Simulation summary

Within revPBE, cubic In₂PAs (#216) is found to have a calculated band gap of 0.21 eV.

monoclinic Al₄PAs₃ (#8) (biaxial ε∥ = -0.75%, (001) plane) was studied in PBE0@PBE, where its calculated band gap equals 2.97 eV.

Within GW (G₀W₀@LDA), hexagonal bismuth tellurochloride (BiTeCl) (#186) (+1.6% biaxial strain in (0001), no Poisson relaxation) is found to have a calculated band gap of 1.68 eV. As measured, unstrained BiTeCl (polar hexagonal layered, P63mc) has a band gap of 0.7 eV (optical spectroscopy).

TiSn2S2Se4 (P3m1) (+2% uniaxial strain along [11-20], other dimensions held) was studied in LDA, where its calculated band gap equals 0.00 eV.

cubic Ba₂FeI₆ (#225) was studied in PBE, where its calculated band gap equals 0.75 eV.

Within HSE06, rhombohedral As₂SeTe₂ (#160) (remark: doubtful: the k-points may have missed a band edge, or a crossing of bands) is found to have a calculated band gap of 0.38 eV. In experiments on As2SeTe2 (amorphous), the optical gap is 0.83 eV (298 K, glass; edge at 15% transmission, 0.178 cm thick (absorption about 8 cm-1), optical transmission).

rhombohedral nickel trialuminide (NiAl₃) (#166) (uniaxial strain ∥ [0001]: +1.5%, transverse dimensions constant) was studied in PBE, where its calculated band gap equals 0.00 eV. Measurements on unstrained NiAl3 (Pnma) find a band gap of 0 eV (metallic, no gap).

Within TPSS, trigonal Na₂AgI₃ (#164) is found to have a calculated band gap of 2.68 eV.

GeScSbTe4 (R3m) (-1.6% biaxial strain in the (0001) plane) was studied in rev-vdW-DF2, where its calculated band gap equals 0.00 eV.

hexagonal Ga₂SeS (#187) (at 3 GPa) was studied in PBE+D3(BJ), where its calculated band gap equals 1.08 eV.

Within HSE06, Pb2ZrTiO6 (Pmm2) (+4.5% biaxial strain in the (001) plane) (remark: doubtful: the cells may differ in a second way, such as a distortion that only some of them made, so their differences needn't come from the stated change) is found to have a calculated band gap of 3.39 eV.

orthorhombic Ba₃ZrTi₂O₉ (#38) was studied in HSE06, where its calculated band gap equals 3.71 eV.